- α-PbO2 [Pbcn], +1% uniaxial strain along [100]: DFT (r2SCAN) (remark: without LO-TO splitting) highest optical phonon frequency at Γ 620 1/cm [measured: unstrained PbO2 (P42/mnm): highest zone-centre phonon 653 cm⁻¹ (Raman)]
- ScAgCd₂ [Fm3̄m], ε_biax = -0.8% in the (111) plane: HSEsol (remark: without LO-TO splitting) highest optical phonon frequency at Γ 226 1/cm
- ordered K₁.₅Na₀.₅N₂I [Cm]: hybrid DFT (HSE06) formation enthalpy -0.56 eV/atom
- Cs₄H₄Se₃S [Cm]: DFT (r2SCAN) m_e* 0.39 m_0
- RbLiCl2 [P4/nmm], +2.4% uniaxial strain along [001], other dimensions held: DFT-PBEsol min. optical phonon freq. at Γ (imag. as negative) 38.32 1/cm, average high-frequency dielectric constant 2.588, mean long-wavelength refractive index 1.609, optical anisotropy Δn (n_e − n_o) -0.023
- BeCd₂Zn₅Se₈ [R3m]: MACE-MPA-0 (machine-learned potential) bulk modulus 54 GPa
- Ba2AuP [Fm-3m]: DFT-PBEsol (remark: doubtful) static dielectric constant 38.4
- gallium selenide [Fm3̄m]: DFT (LDA) formation enthalpy -0.42 eV/atom [measured: GaSe (phase not stated): formation enthalpy -0.759 eV/atom (298 K, combustion calorimetry)]
- MgY₃N [Pm3̄m], ε_biax = -3% in the (001) plane: PET-OMAD-S (machine-learned potential) atomic volume 21.4 Å^3/atom
- xenotime-type lutetium phosphate, under uniaxial strain of +3% in the [001] direction, other dimensions fixed: DFT (r2SCAN) total energy per atom referenced to zero strain 11.81 meV atom⁻¹, tension-positive uniaxial stress 10.55 GPa
- ordered CsAu₃Se₁.₅S₀.₅ [Cm]: DFT (r2SCAN) (remark: doubtful) m_e* 0.37 m_0
- Mg₂BeS₃ [Cc], +3% shear, axes [010] and [001]: DFT (r2SCAN) static dielectric constant 7.0
- BeCdGeO₄ [I4̄]: r2SCAN+D3(BJ) average high-frequency dielectric constant 3.353, mean long-wavelength refractive index 1.831, optical anisotropy Δn (n_e − n_o) -0.043
- NbCd₃ [Pm3̄m]: hybrid DFT (HSE06) atomic volume 19.6 Å^3/atom [measured: volume 18.72 Å³/atom (diffraction)]
- Pt₃Pd₃Ag₃InGa₂ [Cmm2]: DFT (r2SCAN) atomic volume 15.8 Å^3/atom
- BaLaPd₂P₂ [P3̄m1]: revTPSS atomic volume 22.3 Å^3/atom